DFT results

formula	space group	method	calculated band gap [eV]	measured
LuFeO3	P63cm	r²SCAN	1.24	LuFeO3 (hexagonal, P63cm): band gap 2.0 eV (film, optical transmittance)
suolunite (Ca₂Si₂O₅(OH)₂·H₂O)	Fdd2	HSE06	7.17	-
BSe2	P21/c	HSE06+D3	2.58	-
Sc₂InN	P6₃/mmc	HSE06	0.00	-
wolframite indium orthoniobate	-	r²SCAN	3.75	-
lithium nickel orthosilicate	Pmn2₁	r²SCAN+U	3.62	-
CaCd2As2	P-3m1	G0W0 with spin-orbit coupling	1.00	-
TaVO₄	Cmmm	HSE06	2.22	-